Compound; Symmetry; Case; measured; Method; Result
B1 HfC; -; -; a = 4.636 Å (X-ray diffraction), density = 12.7 g/cm³ (ceramic, 298 K); DFT-PBEsol; "lattice constant a 4.609 Å; density 12.92 g cm⁻³; average nearest-neighbor distance 2.305 Å"
AlSb; F-43m; at 6 GPa; "AlSb (cubic, F-43m) at ambient pressure: density = 4.26 g/cm³ (298 K); AlSb (zinc blende, F-43m) at ambient pressure: a = 6.1 Å"; DFT-PBEsol; "lattice constant a 5.984 Å; density 4.611 g cm⁻³; average nearest-neighbor distance 2.591 Å; shortest Sb–X distance (X in the first shell) 2.591 Å; distance from Sb to its farthest first-shell neighbor 2.591 Å; relative volume change -8.713 %"
PbFCl-type CaFCl; -; -; a = 3.894, c = 6.818 Å; DFT-PBEsol; "lattice constant a 3.845 Å; cell parameter along the c axis 6.755 Å; density 3.144 g cm⁻³; average nearest-neighbor distance 2.531 Å; shortest Ca–X distance (X in the first shell) 2.333 Å; distance from Ca to its farthest first-shell neighbor 2.333 Å"
antifluorite Li₂O; -; at a pressure of 10 GPa; Li2O (Fm-3m) at ambient pressure: a = 4.57 Å (room temperature or extrapolated to static limit), density = 2 g/cm³ (293 K); DFT-PBEsol; "lattice constant a 4.438 Å; density 2.270 g cm⁻³; average nearest-neighbor distance 1.922 Å; shortest Li–X distance (X in the first shell) 1.922 Å; distance from Li to its farthest first-shell neighbor 1.922 Å; relative volume change -9.330 %"
B1 TaC; -; at a pressure of 2 GPa; "TaC (NaCl type, Fm-3m) at ambient pressure: a = 4.454 Å (powder, 300 K, X-ray diffraction); TaC (rock salt, Fm-3m) at ambient pressure: density = 14800 kg/m³"; DFT-PBEsol; "lattice constant a 4.430 Å; density 14.74 g cm⁻³; average nearest-neighbor distance 2.215 Å; shortest Ta–X distance (X in the first shell) 2.215 Å; distance from Ta to its farthest first-shell neighbor 2.215 Å; relative volume change -0.571 %"
Si₂N₂O; Cmc2₁; +2% uniaxial deformation along [010]; "Si2N2O (Cmc21): a = 8.843, b = 5.473, c = 4.835 Å (diffraction, on the paper's own axes); unstrained Si2N2O (Cmc21): density = 2.8 g/cm³ (theoretical (fully dense) density)"; DFT-PBEsol; "lattice constant a 8.885 Å; unit-cell parameter b 5.631 Å; cell parameter along the c axis 4.859 Å; density 2.737 g cm⁻³; average nearest-neighbor distance 1.671 Å; shortest Si–X distance (X in the first shell) 1.633 Å"
Ta₂Si; I4/mcm; -; a = 6.157 Å (tetragonal), density = 13.54 g/cm³ (tetragonal, X-ray density); DFT-PBEsol; "lattice constant a 6.141 Å; cell parameter along the c axis 5.038 Å; density 13.63 g cm⁻³; average nearest-neighbor distance 2.587 Å"
rhombohedral GeTe; -; at a pressure of 3 GPa; GeTe (rhombohedral, R3m) at ambient pressure: a = 4.164, c = 10.69 Å (298 K, hexagonal axes), density = 6.19 g/cm³; DFT-PBEsol; "lattice constant a 4.103 Å; cell parameter along the c axis 10.18 Å; density 6.721 g cm⁻³; average nearest-neighbor distance 2.817 Å; shortest Ge–X distance (X in the first shell) 2.817 Å; distance from Ge to its farthest first-shell neighbor 3.017 Å"
CuAu I; -; at a pressure of 3 GPa; "CuAu (tetra-auricupride, P4/mmm) at ambient pressure: density = 15.03 g/cm³; CuAu (P4/mmm) at ambient pressure: a = 2.8, c = 3.67 Å (diffraction)"; DFT-PBEsol; "lattice constant a 2.810 Å; cell parameter along the c axis 3.540 Å; density 15.47 g cm⁻³; average nearest-neighbor distance 2.661 Å; shortest Au–X distance (X in the first shell) 2.661 Å; distance from Au to its farthest first-shell neighbor 2.810 Å"
NaCl-type ScP; -; at a pressure of 16 GPa; "ScP (Fm-3m) at ambient pressure: density = 3.28 g/cm³ (X-ray); ScP (NaCl type, Fm-3m) at ambient pressure: a = 5.313 Å (powder)"; DFT-PBEsol; "lattice constant a 5.040 Å; density 3.939 g cm⁻³; average nearest-neighbor distance 2.520 Å; shortest P–X distance (X in the first shell) 2.520 Å; distance from P to its farthest first-shell neighbor 2.520 Å; relative volume change -11.51 %"
L12 Rh₃Sc; -; -; a = 3.898 Å (ordered Cu3Au type); DFT-PBEsol; "lattice constant a 3.872 Å; density 10.12 g cm⁻³; average nearest-neighbor distance 2.738 Å; average distance d_avg from Rh to the 12 nearest atoms 2.738 Å"
2H-ZnS; -; -2% (112̄0) biaxial strain; "unstrained ZnS (hexagonal, P63mc): a = 3.823, c = 6.261 Å (299 K); unstrained ZnS (wurtzite 2H, P63mc): density = 4.09 g/cm³ (X-ray density)"; DFT-PBEsol; "lattice constant a 3.741 Å; cell parameter along the c axis 6.078 Å; density 4.309 g cm⁻³; average nearest-neighbor distance 2.297 Å; shortest Zn–X distance (X in the first shell) 2.297 Å; distance from Zn to its farthest first-shell neighbor 2.308 Å"